DFT results

wolframite nickel tungstate
functional: optB86b-vdW
local spin moment on Ni: 1.47 μB
observed: ordered moment 2.25 μB (single crystal, for Ni, single-crystal neutron diffraction)